Formula	Symmetry	Theory	Theoretical band-gap energy [eV]	expt.
SnAuAgPd₃	No. 6	DFT-PBEsol	0.00	-
HfBaN₂	No. 122	M05-2X	5.69	HfBaN2 (P4/nmm): band gap = 2.17 eV (polycrystal, optical absorption edge)
ScZnAlO4	R3m	DFT-r2SCAN	3.83	-
B₄CO₄	No. 82	HISS	8.01	-